With DFT (r2SCAN), we obtain for Ga-site Al (next to 6 Ga, 6 Pd and 1 Pt) in rhombohedral PtPd3Ga4 (space group R3, No. 146) (substitution level 1/16) a substitution energy E_sub of -0.6 eV.
With rev-vdW-DF2, we obtain for the neutral Mg vacancy in cubic MgHf3N4 (space group Pm-3m, No. 221) (32-atom simulation cell, with respect to the elemental phases) (remark: doubtful) an E_f of 1.8 eV.
With EV93, we obtain for the (11-20) surface of rhombohedral KUF6 (space group R-3, No. 148) (thickness t = 11.5 Å) a maximum local spin moment of 1.075 μB.
Calculations on Lu substituting for La (6-fold site) in La3AgO6 (space group P2/m) (1 in 12) with DFT (r2SCAN) yield a substitution energy E_sub of 0.1 eV.
Calculations on Nb5Pt4Cu (space group P4/mmm) with rMS-RPBEl yield an electronic density of states near the Fermi level (within about 0.4 eV) of 0.707 states/eV per atom.
Calculations on Mg-site Ta in chalcopyrite magnesium silicon phosphide (substitution level 1/10) with hybrid DFT (HSE06) yield a calculated max. energy gap near E_F of 1.175 eV, a calculated occupied-unoccupied gap of 0.222 eV, a total spin moment per cell of 1 μB and a maximum local spin moment of 0.532 μB. Measurements on undoped MgSiP2 (chalcopyrite, I-42d) find a band gap of 2.34 eV (UV-vis-NIR transmittance).
Calculations on C-site Si in rhombohedral Ti2GaC (space group R3m, No. 160) (substitution level 1/7) with hybrid DFT (HSE06) yield a substitution energy E_sub of 3.4 eV.
With DFT (PBEsol), we obtain for tetragonal Ag4CuAuV2Te8 (space group I-4m2, No. 119) (remark: doubtful) a conduction-band effective mass of 2.76 m_0.
Calculations on the (101) surface of Ru4CuAl5 (space group P4/mmm) (11.8 Å film) with DFT (LDA) (remark: doubtful: it includes the strain energy of another functional's geometry) yield a surface energy γ of 3.1 J/m2.
Calculations on As-site P (site 2 of 2) in triclinic In4Ga4As3Sb5 (space group P1, No. 1) (substitution level 1/6) with HISS yield a calculated max. energy gap near E_F of 0.691 eV and a calculated occupied-unoccupied gap of 0.691 eV.
Calculations on a (11-20)-oriented slab of RhCo3Pt (thickness of about 8 Å, with substitution of the outermost Rh by Ir) with HISS yield a magnetic moment of 1.6 μ_B/atom.
With MACE-MPA-0 (machine-learned potential), we obtain for Al-site Hg (site 2 of 2) in rhombohedral Sc2GaAl2N5 (space group R3m, No. 160) (substitution level 1/8) a substitution energy E_sub of 6.8 eV.